DFT results

## RuNO2F6 (space group Cmmm)
r²SCAN+D3(BJ) results
remark: doubtful
lattice constant b: 6.838 Å
shortest distance from N to its first shell of neighbours: 1.114 Å
longest distance from N to its first shell of neighbours: 1.114 Å

## Lu4PdPt3P4 (space group Fmm2)
DFT-r2SCAN results
density: 11.58 g/cm³
mean distance to the nearest neighbour: 2.569 Å
lattice constant a: 7.561 Å
lattice constant b: 8.157 Å
lattice constant c: 14.10 Å
mean distance from Pt to its 3 nearest neighbours: 2.354 Å

## InAl3N4 (space group R3m), +2.4% biaxial strain in the (0001) plane
DFT-r2SCAN results
energy relative to the unstrained cell: 16.47 meV/atom
mean in-plane stress, positive in tension: 9.277 GPa

## Mn2FeNi (space group Pmm2)
DFT-HSE06 results
volume: 10 Å³/atom

## CuAl4Si (space group R-3m)
SCAN results
density of states within about 0.2 eV of the Fermi level: 0.289 states/eV per atom

## LiSi2P3 (space group Imm2)
SevenNet-l3i5 (machine-learned potential) results
shear modulus (Hill average): 31.24 GPa
Young's modulus (Hill average): 81.93 GPa
Poisson's ratio (Hill average): 0.311
longitudinal speed of sound in a polycrystal: 7.103 km/s
transverse speed of sound in a polycrystal: 3.716 km/s
elastic Debye temperature: 463.1 K

## LiCuHfBr6 (space group R3), +1.5% shear strain between [1-100] and [0001]
r²SCAN+D3(BJ) results
mean distance to the nearest neighbour: 2.477 Å
shortest distance from Hf to its first shell of neighbours: 2.544 Å
longest distance from Hf to its first shell of neighbours: 2.704 Å

## SrZn2Ag3 (space group P6/mmm), on the lattice of SrMg2Ag3
DFT-r2SCAN results
resistivity times mean free path, ρλ (along c): 9.609 10⁻¹⁶ Ω m²

## Zr2SnS5Se (space group P3m1)
rVV10 results
bulk modulus: 38 GPa

## strontium stannate (space group Imma), +2.25% shear strain between [010] and [100]
DFT-PBEsol results
lowest optical phonon at the zone centre (negative if imaginary): 75.70 cm⁻¹
mean electronic relative permittivity: 4.474
long-wavelength refractive index (mean over directions): 2.115

## BaScCuTe3 (space group P2_1/m)
DFT-PBEsol results
formation energy: -1.2 eV/atom

## PbMgSSe (space group P-4m2), on the lattice of CdMgSSe
PET-OMAD-S (machine-learned potential) results
lowest optical phonon at the zone centre (negative if imaginary): -76.95 cm⁻¹

## BaSrF4 (space group P4/nmm), 2 + 2 superlattice
PET-MAD-S 1.6 (machine-learned potential) results
formation energy: -4.2 eV/atom

## Hg4SSeTe2 (space group P3m1)
Stillinger-Weber (force field) results
volume: 30 Å³/atom

## niobium (space group Fd-3m)
OFR2 results
volume: 18 Å³/atom
experiment: Nb (Im-3m): volume 17.98 Å³/atom (diffraction)

## W2ZrMoS8 (space group P3m1), on the lattice of W2TiMoS8
r²SCAN+rVV10 results
density of states within about 0.4 eV of the Fermi level: 0.127 states/eV per atom

## RbKAuAs (space group Ama2), at 1.5 GPa
DFT-HSE06 results
calculated band gap: 1.6 eV

## CaMg3Bi2N6 (space group P1)
PET-OMat-S (machine-learned potential) results
lowest optical phonon at the zone centre (negative if imaginary): 95.35 cm⁻¹

## Co3NiGeSi3 (space group R3)
DFT-HSE06 results
calculated band gap: 0.0 eV

## ZrAu (space group Pmma)
DFT (LDA) results
density of states within about 0.2 eV of the Fermi level: 1.011 states/eV per atom
mean Fermi velocity: 3.506 10⁵ m/s

## SrNbNO2 (space group P4mm)
DFT-PBEsol results
shear modulus (Hill average): 63.61 GPa
Young's modulus (Hill average): 160.5 GPa
elastic constant C11: 308.2 GPa
elastic constant C12: 95.35 GPa
elastic constant C13: 91.24 GPa

## LaSc2AlN4 (space group Pmmm)
r²SCAN+SOC results
formation energy: -1.6 eV/atom

## ScCoRhSi2 (space group I-4m2)
DFT-PBEsol results
elastic constant C33: 308.9 GPa
elastic constant C44: 84.68 GPa
Poisson's ratio (Hill average): 0.282
longitudinal speed of sound in a polycrystal: 6.903 km/s
transverse speed of sound in a polycrystal: 3.802 km/s
elastic Debye temperature: 520.1 K

## NbTe2Br2 (space group P-1), +1.5% biaxial strain in the (001) plane
M06-HF results
calculated band gap: 5.9 eV

## α-vanadium pentoxide (space group Pmmn), +1.5% uniaxial strain along [010]
DFT-HSE06 results
remark: doubtful: it relaxed to a cell whose proportions differ from the given one's by over 8%
volume: 14 Å³/atom
experiment: unstrained V2O5 (Pmmn): volume 12.65 Å³/atom (diffraction)

## GaCl2I (space group P-1), at 2 GPa
HSE06+D3 results
volume: 29 Å³/atom

## LaYMn2Os2P4 (space group C222)
PBEsol+DMFT results
largest lasting moment of a d shell in the paramagnet: 0.428 μB
largest instantaneous moment of a d shell: 1.926 μB
mass enhancement of the quasiparticles: 1.298

## MnP-type iridium monosilicide
DFT-r2SCAN results
remark: doubtful: the average over energy may be far from the value at the Fermi level itself, and can even change the other way
density of states within about 0.2 eV of the Fermi level: 0.423 states/eV per atom

## BaAu3In (space group I4mm)
DFT-HSE06 results
volume: 26 Å³/atom

## PdCuO2 (space group C2/m), on the lattice of PdAgO2
DFT-PBEsol results
density of states within about 0.2 eV of the Fermi level: 0.306 states/eV per atom

## CuTl3P2Te2 (space group P-4m2)
PET-OMat-S+D3(BJ) (machine-learned potential) results
elastic constant C44: 27.07 GPa
Poisson's ratio (Hill average): 0.330
longitudinal speed of sound in a polycrystal: 3.197 km/s
transverse speed of sound in a polycrystal: 1.609 km/s
elastic Debye temperature: 174.5 K

## Pt2Si (space group P-62m)
PBEsol+SOC results
calculated band gap: 0.0 eV